First-principles data

Compound  Symmetry  Functional  Mean atomic volume [Å³ per atom]  experiment
delafossite CuLaO2  R-3m, No. 166  PBE  18.6  volume = 18.10 Å³/atom (diffraction)
TiLi2O3  C2/c, No. 15  rigid-ion Morse (force field)  8.9  -
HfSnS4  Pc  MACE-MPA-0 (machine-learned potential)  20.5  -
ZrNbN2  P-6m2  MACE-MPA-0 (machine-learned potential)  11.4  -
TiGeSi2N4O2  P1, No. 1  MACE-MPA-0+D3(BJ) (machine-learned potential)  13.1  -
Ga2In3P3As2  R3m, No. 160  PBEsol  24.3  -
beta-Ga2O3  C2/m  SevenNet-0 (machine-learned potential)  11.0  volume = 10.44 Å³/atom (273 K, diffraction)
Zn4Te3Se  Amm2, No. 38  PBEsol  26.5  -
LiTaO3  P4/mbm  MACE-MPA-0 (machine-learned potential)  11.7  LiTaO3 (R3c): volume = 10.56 Å³/atom (diffraction)
FeHf3Sc3Te2  Amm2, No. 38  PBE  21.3  -
GaAl2InAs2Sb2  Pm, No. 6  PET-OMAD-S (machine-learned potential)  27.1  -
Sn2TiS6  C2/m, No. 12  PBE+D3(BJ)  21.2  -
cubic CoGe  -  PBEsol  12.0  -
Sn2PbZn3P6  P-4m2, No. 115  PBE  23.7  -
GeSb2Se2Te2  Cm, No. 8  optB88-vdW  30.2  -
Al4Ga2SbPAs4  C222, No. 21  GFN1-xTB (tight binding)  22.8  -
Zr2WMoAl12  Pmmm  PBEsol  15.9  -
Ga3AlSb2As2  Fmm2, No. 42  PET-OMat-S (machine-learned potential)  26.9  -
rhombohedral LaAlO3  R-3c  r2SCAN  10.9  volume = 10.85 Å³/atom (diffraction)
V3MoO8  Cm, No. 8  SevenNet-0 (machine-learned potential)  12.7  -
ZnMg3O4  Pm-3m, No. 221  PBEsol  9.5  -
In2Ag5Cd  I4/mmm, No. 139  SevenNet-0 (machine-learned potential)  19.5  -
Ga2PAs  P3m1, No. 156  PBEsol  21.3  -
NbTaC2  P4/mmm, No. 123  PBEsol  11.0  -